The (001) face of Ir5Rh4 [I4/mmm, No. 139] (5.7 Å thin film) was studied in DFT (r2SCAN), where its surface energy equals 2.95 J/m2.
Ca2BiSbO7 [Imma, No. 74] was studied in DFT (r2SCAN), where its Ca2Bi2O7–Ca2Sb2O7 mixing energy (Imma endmembers as reference) equals 21.56 meV/atom.
Within DFT (r2SCAN), BaCuGa2 [Cmcm, No. 63] is found to have a volume of 22.8 Å^3/atom.
Within DFT (r2SCAN), ordered Hf2Ge0.5Si0.5 [P4/mcc, No. 124] is found to have a cell length a of 6.579 Å and a c lattice constant of 5.228 Å.
The (001) face of Ti5Ru6Al [Immm, No. 71] (12.9 Å thin film) was studied in DFT (PBEsol), where its N(E) within ~0.2 eV of E_F equals 0.537 states/eV per atom.
Tin incorporated on the chromium sublattice (Sn_Cr) (site 1 of 2) in WMo2CrN4 [P3m1, No. 156] (with 16.7% tin) was studied in PBEsol+DMFT, where its largest lasting magnetic moment of any d shell in the paramagnetic regime equals 2.529 μB and its largest instantaneous d-electron local moment equals 3.042 μB.
The (100) face of alpha-cristobalite GeO2 [P41212, No. 92] (5.0 Å thin film) was studied in DFT (r2SCAN), where its E_vac − E_CBM equals 4.41 eV.
Within DFT (r2SCAN), HfAu8 [I4/mmm, No. 139] is found to have a formation energy of -0.19 eV atom⁻¹.
The neutral magnesium vacancy (V_Mg) (site 4 of 4) in Mg4Ni5Sn6 [Cm, No. 8] (45-atom supercell, elemental reference states) was studied in BEEF-vdW (remark: doubtful: it includes the strain energy of another functional's geometry), where its formation energy equals 1.65 eV.
Within DFT (r2SCAN), hafnium incorporated on the cobalt sublattice (Hf_Co) in cubic Laves phase NbCo2 (1-in-16 replacement) is found to have a cell length a of 6.764 Å, a mean distance between the dopant and its 6 nearest neighbours of 2.450 Å and a volume change per atom of 4.078 %.
SrB2C2 [P4/mbm, No. 127] was studied in DFT (PBEsol), where its formation energy equals -0.30 eV atom⁻¹.
Within DFT (LDA), a (001) slab of ScNiAl2 (roughly 13 Å in thickness, outermost Al sites occupied by Sn) is found to have a calculated band-gap energy of 0.00 eV.
Within DFT (r2SCAN), In substituting for Sn (site 2 of 2) in MgSn4Te5 [C2/m] (1 in 12) (remark: doubtful: it includes the strain energy of another functional's geometry) is found to have an energy of substitution of -0.14 eV.
The (010) surface of In5N2As2Sb [Cm] (4.0 Å film) was studied in hybrid DFT (HSE06), where its E_vac − E_CBM equals 3.46 eV.
Within rVV10, a neutral Mo vacancy (site 1 of 3) in Mo3VS5Se3 [Pm] (24-atom cell) is found to have a N(E) within ~0.4 eV of E_F of 0.497 states/eV per atom.
The (100) face of UFe2Si2 [I4/mmm, No. 139] (7.8 Å thin film) was studied in DFT (PBEsol) (remark: doubtful), where its surface energy equals 2.56 J/m2.
Within DFT (r2SCAN), Pb2Sn8SeSTe8 [Cmmm, No. 65] is found to have an average distance from S to its 6 nearest neighbors of 3.080 Å.
Within HISS, a neutral niobium-on-zirconium antisite (Nb_Zr) in Zr2NbPt9 [P4/mmm, No. 123] (supercell of 24 atoms) is found to have a N(E) within ~0.4 eV of E_F of 0.554 states/eV per atom.
Within N12, a 2D sheet of NbMo2S5Se [Cm, No. 8] (1L) (remark: doubtful) is found to have an electron work function of 5.45 eV.
Nb4C5 [I4/m] was studied in DFT (r2SCAN), where its crystallographic density D_x equals 6.542 g cm⁻³, its mean nearest-neighbour (NN) spacing equals 2.153 Å, its cell length a equals 7.066 Å, its c lattice constant equals 4.390 Å and its average distance from Nb to its 6 nearest neighbors equals 2.211 Å.
Within DFT (r2SCAN), the (001) face of BeP2 [P21/c, No. 14] (10.3 Å thin film) is found to have an ionization potential (IP) of 5.35 eV.
The (001) face of Nb2VC2 [C2/m, No. 12] (5.5 Å thin film) was studied in DFT (PBEsol), where its surface energy equals 2.81 J/m2.
Within rev-vdW-DF2, magnesium incorporated on the titanium sublattice (Mg_Ti) in NiAs-type TiS (1-in-18 replacement) is found to have a N(E) within ~0.4 eV of E_F of 0.677 states/eV per atom.
Within DFT (r2SCAN), the neutral calcium vacancy (V_Ca) (next to 6 Ca, 2 Sn and 6 Zn) in Ca6Zn5Sn [Immm, No. 71] (supercell of 24 atoms) is found to have a N(E) within ~0.4 eV of E_F of 0.552 states/eV per atom.
Within MACE-MPA-0 (machine-learned potential), Rb2PdSe2 [Immm, No. 71] is found to have a formation energy of -0.90 eV atom⁻¹.
Within optB88-vdW, the (100) face of RuCu5 [C2/m, No. 12] (7.7 Å thin film) is found to have a N(E) within ~0.2 eV of E_F of 0.536 states/eV per atom.
Hf2Ti3CN4 [I4mm, No. 107] was studied in DFT (r2SCAN), where its cell length a equals 3.103 Å and its c lattice constant equals 22.02 Å.
In the lab, undoped Hg4BiS2Cl5 (P21) shows a band gap of 2.52 eV (powder, diffuse reflectance). Within hybrid DFT (HSE06), cadmium incorporated on the mercury sublattice (Cd_Hg) (site 2 of 4) in Hg4BiS2Cl5 [P21, No. 4] (1-in-8 replacement) is found to have a calculated largest E_g near the Fermi energy of 3.160 eV and a calculated highest occupied to lowest unoccupied eigenvalue gap of 3.160 eV.
Within DFT (r2SCAN), the (110) face of CrNi5Zn4 [P4/mmm, No. 123] (5.5 Å thin film) (remark: doubtful: the cells may be in different spin or electronic states, so their differences needn't come from the stated change) is found to have an electron work function of 4.58 eV.
Within MACE-MPA-0 (machine-learned potential), CrMoRu6Al4 [Amm2] is found to have a compression modulus of 246 GPa.
Within r²SCAN+D3(BJ)-ATM, phosphorus incorporated on the sulfur sublattice (P_S) in MgCd2HgS4 [I-42m, No. 121] (1-in-16 replacement) (remark: doubtful) is found to have a calculated largest E_g near the Fermi energy of 1.320 eV.
A sheet of In4TeSe2S was studied in hybrid DFT (HSE06), where its formation energy equals -0.58 eV atom⁻¹.